AuGaSn (space group F-43m) / SevenNet-l3i5 (machine-learned potential) / average volume per atom: 23.1 Å3/atom
AgNi2Co3 (space group P4/mmm) / GGA-PBEsol / C13: 156.7 GPa / C33: 255.0 GPa / C44: 113.4 GPa / highest spin moment of any atom: 1.736 Bohr magnetons / Poisson's ratio (Voigt–Reuss–Hill average): 0.316 / v_L (polycrystal): 5.695 km s⁻¹
barium hexafluorostannate (space group R-3m) / HSE / theoretical bandgap energy: 7.61 eV
Ga4AlP3Sb2 (space group R3m) / r²SCAN (remark: doubtful: the gap is so narrow that the bands may be crossed or inverted) / theoretical minimum vertical band gap: 0.030 eV
AgCdGaSe3 (space group Cm) / r²SCAN / heat of formation: -0.59 eV/atom
Sr2Ca2Mg2AsP3 (space group Cm), under +2.25% shear between [001] and [010] / HSE (remark: without LO-TO splitting) / top zone-centre optical mode: 344 cm-1
ZrTiCl4F2 (space group I4/mmm) / r²SCAN / average volume per atom: 25.0 Å3/atom
BeZn4S4Te (space group R3m), -3.6% uniaxial strain along [11-20], other dimensions held / r²SCAN+rVV10 / theoretical bandgap energy: 0.45 eV
K2TlInO4 (space group P2/m) / DD-RSH-CAM+SOC / theoretical minimum vertical band gap: 3.893 eV
zinc cyanamide (space group C2/m) / PET-OMat-S (machine-learned potential) / average volume per atom: 11.0 Å3/atom; vs expt.: ZnCN2 (I-42d): volume = 13.16 Å³/atom (293 K, diffraction)
HfZr3Hg2 (space group P4mm) / GGA-PBEsol / average volume per atom: 21.5 Å3/atom
magnesium molybdate (space group C2/c) / r²SCAN / harmonic mean of the directional hole effective masses: 2.793 m0
LaLu3N2Se2F2 (space group Cm), (010) biaxial strain, ε = -1% / r²SCAN / lowest zone-center optical phonon frequency (negative if imaginary): 66.38 cm-1 / mean electronic dielectric constant ε_∞: 5.630 / n_avg (long-wavelength limit, mean over directions): 2.373
CsKPbF6 (space group P3m1) / vdW-DF-C09 / frequency of the highest optical mode at Γ in the computed cell: 487.8 cm-1
YRhAuIn (space group Pmmm) / PBEsol+DMFT / maximum dynamically screened moment of a d shell in the paramagnetic state: 0.060 Bohr magnetons / largest instantaneous d-shell magnetic moment: 1.163 Bohr magnetons / quasiparticle mass enhancement: 1.049
Ba6GeO8 (space group Fm-3m) / GGA-PBEsol / C44: 36.77 GPa / Poisson's ratio (Voigt–Reuss–Hill average): 0.292 / v_L (polycrystal): 4.895 km s⁻¹ / v_t (polycrystal): 2.655 km s⁻¹ / Debye temperature from elastic wave velocities: 325.1 K
Cd2HgMgTe4 (space group Pmm2) / MS-B86bl / CBM effective mass: 0.08 m0
KNa2As (space group R3m), on the lattice of KNa2P / r²SCAN / average nearest-neighbor distance: 2.987 Å / average distance from the As site to its 10 nearest neighbors: 3.196 Å
CuAlGe2O6 (space group R3), at a pressure of 8 GPa / PET-OMat-S (machine-learned potential) / average volume per atom: 9.4 Å3/atom
InAlO3 (space group R3m), at a pressure of 12 GPa / GGA-PBEsol / average volume per atom: 10.4 Å3/atom
CaPbCdO2Cl2 (space group Cm) / DD-r²SCANH / theoretical minimum vertical band gap: 5.160 eV
CsBaN3O6 (space group R3) / GGA-PBEsol / static dielectric constant ε_0: 7.4
LiAg3TiSeS3 (space group R3m) / r²SCAN / average volume per atom: 23.7 Å3/atom
layered lithium niobite, (10-10) biaxial strain, ε = +1% / SOGGA / average volume per atom: 9.5 Å3/atom; vs expt.: unstrained LiNbO2 (P63/mmc): volume = 9.66 Å³/atom (diffraction)
B4N2PAs (space group R3m), +2.4% axial strain along [11-20] at fixed cross-section / r²SCAN / average nearest-neighbor distance: 1.708 Å / shortest bond length from As to its first coordination sphere: 1.914 Å / longest As bond length in the first coordination shell: 2.057 Å
BaCaBiBr (space group R-3m) / LDA (remark: doubtful) / CBM effective mass: 0.22 m0
WVO4 (space group Imm2) / HSE (remark: doubtful) / heat of formation: -2.20 eV/atom
Cu5Al (space group Cmmm) / GGA-PBEsol / mean density of states in a window of roughly ±0.2 eV centred on E_F: 0.299 states/eV per atom / Hill shear modulus: 52.84 GPa / Hill Young's modulus E_H: 142.5 GPa / Poisson's ratio (Voigt–Reuss–Hill average): 0.349 / v_L (polycrystal): 5.293 km s⁻¹ / v_t (polycrystal): 2.551 km s⁻¹
Pd2CuSn4 (space group R-3m), (10-10) biaxial strain, ε = +0.8% / GGA-PBEsol / mean density of states in a window of roughly ±0.2 eV centred on E_F: 0.373 states/eV per atom / total energy per atom referenced to zero strain: 0.953 meV/atom / average of the two in-plane principal stresses (tension taken as positive): 0.916 GPa
ZrTiSi (space group P-62m) / r²SCAN-L / mean density of states in a window of roughly ±0.2 eV centred on E_F: 0.646 states/eV per atom
Cd2Be2S3Se (space group R3m), uniaxial strain ∥ [1-100]: -1% / HSE / theoretical minimum vertical band gap: 2.594 eV
CaZnAg4 (space group F-43m) / r²SCAN / average volume per atom: 19.8 Å3/atom